DFT results

SCAN predicts that rhombohedral Sb (R-3m) has a theoretical energy band gap of 0.00 eV. In the lab, Sb (amorphous) shows a band gap of 0.1 eV. PBEsol0 gives B1 barium sulphide a theoretical energy band gap of 3.89 eV. Measurements on it find a band gap of 3.81 eV (NaCl type, single crystal, 2 K, indirect, X conduction band to Gamma valence band). LDA+SOC gives LaInSb (I4_1md) (pressure: 1 GPa) a theoretical energy band gap of 0.00 eV. LDA (VWN) gives TaNb2C3 (P-3m1) a theoretical energy band gap of 0.00 eV. PBE0@PBE gives ordered W0.5Mo0.5O3 (P2_1/c) a theoretical energy band gap of 2.36 eV. vdW-DF-cx gives W4Mo3 (I4mm) a theoretical energy band gap of 0.00 eV. HSE06@PBE predicts that thortveitite-type In2Ge2O7 (C2/m) (at 6 GPa) has a theoretical energy band gap of 3.72 eV. Measurements on In2Ge2O7 (C2/m) at ambient pressure find a band gap of 4.43 eV. r2SCAN predicts that Ta2V3Si (P6_3/mmc) (biaxially strained by +3% in the (0001) plane) has a theoretical energy band gap of 0.00 eV. HSE06@PBE predicts that potassium hexafluoromolybdate(III) (Fm-3m) (pressure: 5 GPa) has a theoretical energy band gap of 3.19 eV. TPSS predicts that Mg2PtAg (P4/mmm) has a theoretical energy band gap of 0.00 eV. PBE predicts that Mn3Al (I4/mmm) ((001) plane strained biaxially by +2%, remaining dimensions unchanged) has a theoretical energy band gap of 0.00 eV. PBEsol gives CdZrTa2O8 (Cm) a theoretical energy band gap of 3.15 eV. PBE gives Co4NiSi10 (I4/m) a theoretical energy band gap of 0.00 eV. r2SCAN+rVV10 predicts that a sheet of GeSb2SeTe3 has a theoretical energy band gap of 0.90 eV. PBEsol gives FeCdGa4Bi4 (C222) (pressure: 4.5 GPa) a theoretical energy band gap of 0.00 eV. HSEsol gives ScGaP2O8 (P-4) (biaxially strained by +1% in the (001) plane) a theoretical energy band gap of 6.80 eV. HSE06 gives beta-AgMgSb (P4/nmm) a theoretical energy band gap of 0.00 eV. In the lab, AgMgSb (I-4c2) shows a band gap of 0.16 eV (estimate from experiment). HSE06@PBE gives Ga2AlAs2Sb (Cm) a theoretical energy band gap of 0.95 eV. PBE+D3(BJ) predicts that TiNbS3Te (P3m1) has a theoretical energy band gap of 0.00 eV. LDA predicts that cubic strontium tin oxide has a theoretical energy band gap of 0.80 eV. Experiment gives SrSnO3 (Pnma) a band gap of 4.0 eV (approximate value). PBE0@PBE predicts that Sn3S2Se4 (C2/m) has a theoretical energy band gap of 1.92 eV. PBEsol predicts that Zn2SnSe2Te (P3m1) (at 1.5 GPa) (remark: doubtful: the gap is so narrow that the bands may be crossed or inverted) has a theoretical energy band gap of 0.13 eV. MS2 gives In2CO (P-6m2) a theoretical energy band gap of 0.00 eV. HSE06@PBE predicts that InAl3N4 (Pm) (+4.5% biaxial strain in the (001) plane, other dimensions held) has a theoretical energy band gap of 2.73 eV. GW (G0W0 from PBE) gives silicon dioxide (C222_1) (uniaxial [001] strain of +2%) a theoretical energy band gap of 8.73 eV. In experiments on unstrained SiO2 (quartz, P3121), the band gap is 9.3 eV (single crystal, 298 K, indirect). PBE predicts that InTaO2 (R-3m) (pressure: 15 GPa) has a theoretical energy band gap of 0.00 eV. PBE predicts that Ti2NBr (Pmm2) (biaxially strained by +0.75% in the (001) plane) has a theoretical energy band gap of 0.00 eV. LDA gives rock-salt silver(I) bromide a theoretical energy band gap of 0.38 eV. In the lab, it shows a band gap of 2.71 eV (indirect). MS2 gives InAlP2 (P3m1) (P3m1 order with 17% unlike pairs) a theoretical energy band gap of 1.41 eV. When Al0.5In0.5P (alloy, F-43m) is measured, the smallest direct gap is 2.69 eV (film, 5 K). WC predicts that Li6NAs (P-6m2) has a theoretical energy band gap of 0.29 eV. SCAN gives CoAg (P-6m2) a theoretical energy band gap of 0.00 eV. PBE predicts that GeSb2Se4 (I-4m2) (at 1.5 GPa) has a theoretical energy band gap of 0.00 eV.